DFT results

Tl3BiS4 [I4/mmm] | PET-MAD-S 1.6 (machine-learned potential) | lowest zone-center optical phonon frequency (negative if imaginary) -115.9 cm⁻¹
Au3AsTe4 [I-42m], on the lattice of Cu3AsTe4 | r²SCAN | lowest zone-center optical phonon frequency (negative if imaginary) -31.71 cm⁻¹
VRuIrPt [Pmmm, No. 47], lattice parameters set to VFeIrPt values | MACE-MPA-0 (machine-learned potential) | lowest zone-center optical phonon frequency (negative if imaginary) 125.0 cm⁻¹
Y$_{2}$CoRu$_{3}$P$_{4}$ [C222, No. 21] | HSE | lowest zone-center optical phonon frequency (negative if imaginary) 112.9 cm⁻¹
Ca$_{4}$Ag$_{3}$AuSb$_{4}$ [Imm2, No. 44] | r²SCAN | lowest zone-center optical phonon frequency (negative if imaginary) -42.88 cm⁻¹
La6MnZnN2 [I4/mmm], +1.2% biaxial strain in the (110) plane | GGA-PBEsol | lowest zone-center optical phonon frequency (negative if imaginary) 33.67 cm⁻¹
L12 Ni$_{3}$Sn, -1.5% equibiaxial strain in (001) | HSE | lowest zone-center optical phonon frequency (negative if imaginary) 140.6 cm⁻¹
1T-SnSe$_{2}$ [P-3m1, No. 164], at p = 1 GPa | r2SCAN+D3(BJ) | lowest zone-center optical phonon frequency (negative if imaginary) 127.9 cm⁻¹ | isotropic average of the lattice thermal conductivity tensor at 300 K 7.268 W/(m·K) | lattice thermal conductivity κ$_{⊥}$ (normal to c) at 300 K 9.905 W/(m·K) | average lattice thermal conductivity of the isotopically pure crystal at 300 K 7.421 W/(m·K) [experiment: SnSe2 (P-3m1) at ambient pressure: thermal conductivity = 0.9 W/(m K) (single crystal, along c, 300 K, laser flash), thermal conductivity = 6.9 W/(m K) (single crystal, in the basal plane, 300 K, laser flash)]